C₁₀H₄N₂S₂ [P1̄], at a pressure of 2 GPa
functional: r2SCAN+D3(BJ)
volume: 11.1 Å^3/atom
measured: C10H4N2S2 (P-1) at ambient pressure: volume 12.78 Å³/atom (173 K, diffraction)

C₆H₄BCl₃N₂Se [C2/m], at a pressure of 3 GPa
functional: HSE06+D3(BJ)
volume: 12.2 Å^3/atom
measured: C6H4BCl3N2Se (C2/m) at ambient pressure: volume 14.43 Å³/atom (296 K, diffraction)

Ag₂MgSiO₄ [I4̄]
functional: DFT (r2SCAN)
volume: 12.9 Å^3/atom

MoP₂ [Cmc2₁], at a pressure of 9 GPa
functional: PET-OMat-S (machine-learned potential)
volume: 14.1 Å^3/atom

Co2Cu2Ni3 [R3m]
functional: SevenNet-l3i5 (machine-learned potential)
volume: 11.1 Å^3/atom

Cr₂Ni₃Ir₃ [Fmmm]
functional: DFT-PBEsol
volume: 12.2 Å^3/atom

Pb₂PtO₂F₂ [I4/mmm]
functional: SevenNet-l3i5 (machine-learned potential)
volume: 16.7 Å^3/atom

Co₂CuIn₂ [I4/mmm], uniaxially strained by +1.2% along [100]
functional: PET-OMat-S (machine-learned potential)
volume: 15.3 Å^3/atom

Al₂NAs [Pmma]
functional: r2SCAN+D3(BJ)
volume: 15.1 Å^3/atom

Ti₂Fe₂Ir₄CoNi₃Ga₄ [Fmm2]
functional: DFT-PBEsol
volume: 12.8 Å^3/atom

CuFe3PtNi [Pmm2], at 2.5 GPa
functional: hybrid DFT (HSE06)
volume: 12.7 Å^3/atom

Li₂BeSiTe₄ [P1]
functional: DFT-PBEsol
volume: 28.3 Å^3/atom